Simulation summary

According to PBEsol, β-quartz SiO$_2$ (uniaxial [1-100] strain of +3%) has a strain-induced change in total energy of 4.609 meV per atom and a uniaxial tensile stress (negative in compression) of 3.718 GPa. At the PBE level, Suzuki-type Li$_6$CoCl$_8$ shows an average volume per atom of 18.1 Å^3/atom. In the lab, Li6CoCl8 (Fm-3m) shows a volume of 17.99 Å³/atom (diffraction). At the r2SCAN+rVV10 level, AlB$_2$N$_3$ (No. 42) shows an E$_{form}$ of -1.19 eV atom⁻¹. At the LDA level, NbMo (No. 65) shows an average volume per atom of 15.9 Å^3/atom. According to PBE, LiAg$_3$O$_2$ (No. 72) (+3.38% shear, axes [010] and [001]) has an average electron effective mass of 1.41 m0. At the PBE0@PBE level, K$_2$Hg$_3$Sn$_2$S$_8$ (No. 5) shows a theoretical electronic band gap of 2.89 eV. As measured, it has a band gap of 2.5 eV (β, monoclinic). At the r2SCAN level, Pb$_3$HfSn$_2$S$_9$ (No. 65) (remark: doubtful) shows a D(E) averaged from about 0.4 eV below to about 0.4 eV above E$_F$ of 0.218 states/eV per atom. At the PBE level, Mo$_6$Co$_8$Ni$_8$Ge$_7$ (No. 225) shows a net magnetic moment μ of 0.19 μB/atom.